First-principles data

Compound; Space group; Case; Theory; Result; measured
NaTlS2; R-3m; -; r²SCAN0; computed band gap Eg 2.40 eV; -
A7 antimony; -; +1% biaxial strain in the (0001) plane; DFT (PBEsol); V/N 30.1 A^3/atom; unstrained Sb (R-3m): volume 30.20 Å³/atom (diffraction)